## tetragonal silver iodide (space group P4/nmm, No. 129)
PBE+D3(BJ) results
calculated electronic band gap: 1.2 eV
observed: AgI (P63mc): band gap 2.8 eV

## rhombohedral calcium cyanamide (space group R3̄m, No. 166), uniaxial strain ∥ [112̄0]: +2.4%
PBEsol results
calculated electronic band gap: 3.3 eV

## 1T-hafnium diselenide, shear strain of +2.25% between the [112̄0] and [0001] directions
B3PW91 results
remark: doubtful: the step to a band edge, which was taken from another method's bands, may not hold here
calculated electronic band gap: 1.4 eV
observed: unstrained HfSe2 (P-3m1): band gap 1.13 eV

## rutile (titanium dioxide), +0.75% isotropic strain within the (001) plane
B3LYP results
calculated electronic band gap: 3.6 eV
observed: unstrained TiO2 (rutile, P42/mnm): band gap 3.03 eV (bulk)

## monoclinic Nb₄Ta₃C₇ (space group C2/m, No. 12)
PBE results
calculated electronic band gap: 0.0 eV

## tetragonal ZrHfPb₂O₆ (space group P4mm, No. 99), (110)-plane biaxial strain: +1.6%, cell clamped out of plane
HSE06@PBE results
calculated electronic band gap: 3.2 eV

## trigonal Bi₂Se (space group P3̄m1, No. 164), +0.5% isotropic strain within the (0001) plane
r2SCAN+D3(BJ) results
calculated electronic band gap: 0.0 eV

## trigonal Ag₂Au₃ (space group P3̄m1, No. 164), in the Au₃In₂ lattice
PBEsol results
calculated electronic band gap: 0.0 eV

## Au3CuSn4 (space group P-3m1)
r2SCAN results
calculated electronic band gap: 0.0 eV

## monoclinic W₅Hf₂N₇ (space group C2/m, No. 12), in the Hf₂Nb₅N₇ lattice
r2SCAN results
calculated electronic band gap: 0.0 eV

## orthorhombic Sc₂YN₃ (space group Cmcm, No. 63), uniaxial strain ∥ [010]: -1.5%
HSE06 results
calculated electronic band gap: 1.5 eV

## monoclinic ordered SnS₁.₇₅Se₀.₂₅ (space group Pm, No. 6)
HSEsol results
calculated electronic band gap: 1.5 eV